Compound; Space group; Case; experimental value; Theory; Remark; Result
Mo3Ag; P2/m; -; -; WC; -; lowest optical phonon at the zone centre (negative if imaginary) 55.78 cm⁻¹
dimanganese phosphide; P4/nmm, no. 129; -; -; HSE06 hybrid DFT; not the ground state; magnetic moment 2.94 μB/atom
Hf3ZrRh2; P4/mmm; on the lattice of Hf3TaRh2; -; HSE06 hybrid DFT; -; density of states within about 0.2 eV of the Fermi level 0.581 states/eV per atom
MnP-type PdSi; Pnma; -3% biaxial strain in the (001) plane, other dimensions held; -; r2SCAN+SOC; -; "density of states within about 0.2 eV of the Fermi level 0.256 states/eV per atom; energy relative to the unstrained cell 32.15 meV/atom; mean in-plane stress, positive in tension -12.56 GPa"
VRu2Zn; Fm-3m, no. 225; at p = 10 GPa; -; DFT-LDA; without LO-TO splitting; highest zone-center phonon 259 cm-1
MoRh2Zn; I4/mmm, no. 139; using the TaRh2Zn cell parameters; -; DFT (PBEsol); -; "resistivity times mean free path, ρλ (in the basal plane) 13.21 10⁻¹⁶ Ω m²; resistivity times mean free path, ρλ (along c) 6.566 10⁻¹⁶ Ω m²"
Ir2ZnAl; P4/mmm, no. 123; -; -; r2SCAN+SOC; doubtful; mean Fermi velocity 8.640 10⁵ m/s
Ca2Au2Ag2SiGe3; C2, no. 5; -; -; HSE06 hybrid DFT; -; volume 20.1 Å³/atom
V2CGe; P63/mmc; at 6 GPa; -; HSE06 hybrid DFT; -; volume 11.2 Å³/atom
hexagonal MnCoGe; P63/mmc, no. 194; -; ordered moment 2.4 μB (hexagonal Ni2In-type, for Mn, NMR); AM05; -; "density of states within about 0.2 eV of the Fermi level 0.841 states/eV per atom; spin polarisation near the Fermi level -31.25 %; largest spin moment on one atom 2.892 μB"
InGa6P7; R3m, no. 160; -2% (0001) biaxial strain; -; DFT-LDA; -; theoretical band gap 0.98 eV
TaWMo2C4; P2/m; -; -; PET-OMat-S (machine-learned potential); -; lowest optical phonon at the zone centre (negative if imaginary) -183.9 cm⁻¹
Ba2LuPO6; Fm-3m, no. 225; -; -; HSE06 hybrid DFT; -; theoretical smallest direct gap 6.352 eV
Ca4S3Se; P4/mmm, no. 123; -; -; TM; -; volume 23.6 Å³/atom
Pb2AlNbO6; Fm-3m, no. 225; shear strain of +2.4% between the [001] and [110] directions; -; TASK; -; theoretical band gap 3.46 eV
LiTiRhPb; F-43m, no. 216; -; -; DFT (PBEsol); without LO-TO splitting; highest zone-center phonon 388 cm-1
Ba4PbTe5; I4/mmm, no. 139; -; -; rev-vdW-DF2; -; formation energy -1.55 eV/atom
Rb2PdCdHgCl8; Cm, no. 8; -; -; WC; -; hole mass (harmonic mean over directions) 2.832 m_e
NaLi2Se2S7; Imm2, no. 44; -; -; MACE-MPA-0 (machine-learned potential); doubtful: it relaxed to a cell whose proportions differ from the given one's by over 8%; "highest zone-centre vibration of the computed cell 444.4 cm⁻¹; energy of mixing from NaLi2Se9 and NaLi2S9 in the Imm2 structure 12.17 meV/atom"
TaRuN2; Pmm2; -; -; MACE-MPA-0 (machine-learned potential); doubtful: it relaxed to a cell whose proportions differ from the given one's by over 8%; lowest optical phonon at the zone centre (negative if imaginary) 26.69 cm⁻¹
ScCoAgZn; Imm2, no. 44; -; -; PET-OMat-S (machine-learned potential); -; highest zone-centre vibration of the computed cell 234.9 cm⁻¹
MgZn3S2Se2; R3m, no. 160; -; -; MACE-MPA-0 (machine-learned potential); -; formation energy -0.90 eV/atom
lithium orthotantalate; C2/m, no. 12; -2% (001) biaxial strain; -; DFT (PBEsol); -; "longest distance from Ta to its first shell of neighbours 2.012 Å; strain normal to the (001) plane 1.013 %"
PdAu2AgIn; P3m1; -; -; PET-OMat-S (machine-learned potential); -; lowest optical phonon at the zone centre (negative if imaginary) 60.32 cm⁻¹